Simulation summary

LDA gives wurtzite InN (-0.8% biaxial strain in the (0001) plane) a lattice constant a of 3.470 Å, a lattice constant c of 5.692 Å, a density of 7.206 g/cm³, a mean distance to the nearest neighbour of 2.126 Å, a shortest distance from N to its first shell of neighbours of 2.126 Å and a longest distance from N to its first shell of neighbours of 2.137 Å. Experimentally, unstrained InN (P63mc) has a = 3.533, c = 5.693 Å (300 K). Experimentally, unstrained InN (wurtzite, P63mc) has a density of 6810 kg/m³ (300 K).

r2SCAN gives MoN2V [P4/mmm] a mean Fermi velocity of 4.478 10⁵ m/s.

PBE predicts that tetragonal perovskite O3PbTi (+2% biaxial strain in the (110) plane) has an energy relative to the unstrained cell of 4.995 meV/atom and a mean in-plane stress, positive in tension of 2.929 GPa.

PBEsol gives CrWVO6 [P-421m] (+1.2% biaxial strain in the (001) plane) a strain normal to the (001) plane of -0.988 %.

PBEsol gives HfO6Sr2Ti [I4/m] (+2.4% biaxial strain in the (001) plane) a volume of 13.0 Å³/atom.

PBEsol predicts that Ga2InP2As [P3m1] (at 6 GPa) has a calculated band gap of 0.54 eV.

WC gives MgTl3 [P6_3/mmc] (+3% uniaxial strain along [11-20], other dimensions held) (remark: doubtful) a density of states within about 0.2 eV of the Fermi level of 0.443 states/eV per atom.

LDA gives fluorite-type Al2Cu [Fm-3m] (started as Fm-3m) a density of states within about 0.2 eV of the Fermi level of 0.276 states/eV per atom and a mean Fermi velocity of 11.43 10⁵ m/s.

WC gives a 2D form of BiSbSc2Se4Te2 a hole mass (harmonic mean over directions) of 0.397 m_e.

HSE03 gives InN2Sc [P4/mmm] a calculated band gap of 1.49 eV.

LAK predicts that CNVW [R3m] (+2% uniaxial strain along [0001], other dimensions held) has a density of states within about 0.2 eV of the Fermi level of 0.408 states/eV per atom and a mean Fermi velocity of 4.771 10⁵ m/s.

r2SCAN gives TiRuO3 [R3c] (-1% uniaxial strain along [0001]) a mean transverse strain of 0.513 %.

PBEsol gives Bi2CaMn [P4/nmm] (remark: not the ground state) a density of states within about 0.2 eV of the Fermi level of 0.680 states/eV per atom, a spin polarisation near the Fermi level of -18.26 % and a largest spin moment on one atom of 3.654 μB. When Bi2CaMn (P4/nmm) is measured, the ordered moment is 3.73 μB (for Mn, at 10 K, by neutron diffraction, on a powder).

PBE+D3(BJ) predicts that SSe7W4 [P3m1] (+3.6% uniaxial strain along [1-100], other dimensions held) has a mean distance to the nearest neighbour of 2.520 Å, a shortest distance from Se to its first shell of neighbours of 2.537 Å and a longest distance from Se to its first shell of neighbours of 2.569 Å.

PBE predicts that Al10NbTi2W3 [P4mm] (+1.5% biaxial strain in the (110) plane) has a density of states within about 0.4 eV of the Fermi level of 0.500 states/eV per atom.

PBE+D3(BJ) gives AlGaIn2S6 [P-6m2] a volume of 21.1 Å³/atom.

rev-vdW-DF2 predicts that C3GePb4 [R3m] has a formation energy of 1.25 eV/atom.

PET-OMat-S (machine-learned potential) predicts that a 2D form of Ge2SSe (remark: without LO-TO splitting) has a highest zone-center phonon frequency of 317 cm-1.

PBE predicts that a 2D form of IIn (+0.5% uniaxial strain in its plane, at right angles to a shortest lattice vector) has an electron affinity of 2.77 eV.

TPSS predicts that Ni3PtSi4 [Pm] (-2.4% biaxial strain in the (001) plane, other dimensions held) (remark: doubtful: the average over energy may be far from the value at the Fermi level itself, and can even change the other way) has a density of states within about 0.4 eV of the Fermi level of 0.266 states/eV per atom.

PBE predicts that CrN5NbW3 [P3m1] has a lattice constant a of 2.872 Å, a lattice constant c of 14.14 Å, a density of 12.59 g/cm³, a mean distance to the nearest neighbour of 2.160 Å, a shortest distance from W to its first shell of neighbours of 2.152 Å and a longest distance from W to its first shell of neighbours of 2.224 Å.

PBE gives SnSi3CGe3 [Cm] (-1.5% biaxial strain in the (001) plane) a calculated smallest direct gap of 0.222 eV.

CHGNet 0.3.0 (machine-learned potential) predicts that Al3Ni2Pt [Fmm2] (+2.4% uniaxial strain along [100]) has an energy relative to the unstrained cell of 2.930 meV/atom and a uniaxial stress, positive in tension of 2.941 GPa.

HSE06@PBE predicts that GaN [P6_3/mmc] has a calculated band gap of 2.46 eV. In experiments on GaN (phase not stated), the band gap is 3.4 eV (direct, approximate).